Simulation summary

- tetragonal Ca₂NiN₂ in No. 139, +1.2% shear strain between [001] and [110]: HSEsol largest local magnetic moment (spin contribution) 1.234 μ_B
- trigonal ErAlSi₂ in No. 164: HSE06 magnetic moment 0.75 Bohr magnetons per atom
- hexagonal UHg₂ in No. 191, +3.6% biaxial strain in the (0001) plane: HSE06 mean atomic volume 24.1 Å³ per atom; vs expt.: unstrained UHg2 (P6/mmm): volume 23.00 Å³/atom (diffraction)
- monoclinic Ba₂MnB₂O₆ in No. 12, spins alternating (110) planes: PBEsol largest local magnetic moment (spin contribution) 4.100 μ_B, total energy relative to the ferromagnetically initialized calculation -14.28 meV per Mn atom
- rhombohedral TiIn₂AlO₆ in No. 146, +1% biaxial strain in the (0001) plane: LAK magnetic moment 0.09 Bohr magnetons per atom
- tetragonal MnFeNi₆ in No. 123: MEAM (force field) elastic stiffness coefficient c44 100.8 GPa, Hill-averaged Poisson ratio 0.305, longitudinal wave velocity of the polycrystalline aggregate 5.830 km/s, aggregate shear-wave velocity VS 3.088 km/s, Debye temperature ΘD from the average sound velocity 458.3 K
- Pd2Cd in P63/mmc: AM05 near-Fermi-level density of states (DOS, window half-width ≈ 0.2 eV) 0.346 states/eV per atom
- tetragonal Rb₂CuAuI₆ in No. 139: PET-OMAD-S (machine-learned potential) mean atomic volume 37.5 Å³ per atom
- AgIrS2 in P-3m1: LDA (remark: doubtful: it relaxed to a cell whose proportions differ from the given one's by over 8%) elastic stiffness coefficient c13 103.5 GPa, elastic stiffness coefficient c33 169.1 GPa, elastic stiffness coefficient c44 2.12 GPa, Hill-averaged Poisson ratio 0.442
- Mg2SnSe4 in I-42m: HSE06 elastic stiffness coefficient c33 37.49 GPa, elastic stiffness coefficient c44 20.92 GPa, Hill-averaged Poisson ratio 0.290, longitudinal wave velocity of the polycrystalline aggregate 3.293 km/s, aggregate shear-wave velocity VS 1.790 km/s, Debye temperature ΘD from the average sound velocity 193.3 K
- tetragonal Sc₂MnAgC in No. 123: PET-OMat-S (machine-learned potential) (remark: not the ground state; without LO-TO splitting) top zone-centre optical mode 700 1/cm
- tetragonal Na₂MnSnSe₄ in No. 82: PBEsol heat of formation -0.63 eV per atom
- tetragonal GdMnRuGe₂ in No. 119, +1% biaxial strain in the (001) plane: PBEsol mean atomic volume 17.2 Å³ per atom
- monoclinic TiWNiAl₅ in No. 3, +1.5% uniaxial strain along [010]: r2SCAN reflectance at 589 nm 47.82 %, n at 589 nm 3.513, optical constant k at λ = 589 nm 2.562, n at 193 nm 1.729, optical constant k at λ = 193 nm 2.885
- orthorhombic Ga₂AlN₂P in No. 44, +1% biaxial strain in the (010) plane, other dimensions held: B1WC theoretical Eg^dir 1.238 eV, median photon energy hν for optical transitions 6.894 eV
- tetragonal Ba₄Ti₃Se₁₀ in No. 139, on the lattice of Ba4Zr3Se10: PBEsol near-Fermi-level density of states (DOS, window half-width ≈ 0.4 eV) 0.324 states/eV per atom